Simulation summary

1. orthorhombic K1 Mn1 Na4 O4 (space group Pmn2_1): DFT (r2SCAN) largest local spin magnetic moment μ_spin 3.580 Bohr magnetons
2. tetragonal N2 O1 Ti2 (space group I4/mmm): MACE-MPA-0 (machine-learned potential) (remark: without LO-TO splitting) maximum zone-center phonon frequency (no LO-TO splitting) 698 1/cm
3. tetragonal Pd1 Ti2 Zn1 (space group P4/mmm), biaxial ε∥ = +2%, (001) plane: DFT (PBE) (remark: doubtful) strain energy Es 2.545 meV/atom
4. monoclinic Hf3 Mo3 N8 Nb2 (space group Pm), +1.5% [100] uniaxial strain: PET-OMat-S (machine-learned potential) volume per atom 11 Å^3/atom
5. monoclinic ordered Si0.5Ge0.5 (space group P2_1/m), biaxial ε∥ = -1.2%, (001) plane: GFN1-xTB (tight binding) calculated electronic band gap 0.2 eV [experiment: Si0.5Ge0.5 (alloy, amorphous): optical gap 1.45 eV (film, hydrogenated a-Si,Ge:H, about 50 at.% Ge, glow discharge, Tauc plot)]
6. wurtzite CdTe (space group P63mc), -1% biaxial strain in the (11-20) plane: bond-order (force field) volume per atom 34 Å^3/atom [experiment: unstrained CdTe (F-43m): volume 34.01 Å³/atom (diffraction)]
7. cubic Pb3 Th1 (space group Pm-3m): DFT (PBEsol) polycrystalline shear modulus in the Voigt-Reuss-Hill approximation 23.29 GPa, Young's modulus (Voigt–Reuss–Hill average) 62.65 GPa, elastic modulus C11 85.30 GPa, elastic modulus C12 58.38 GPa, elastic modulus C44 33.62 GPa, polycrystalline Poisson's ratio ν (Hill average) 0.345
8. 8H-ZnS (space group P63mc): mBJ calculated Eg^dir 3.677 eV [experiment: band gap 3.83 eV (8H)]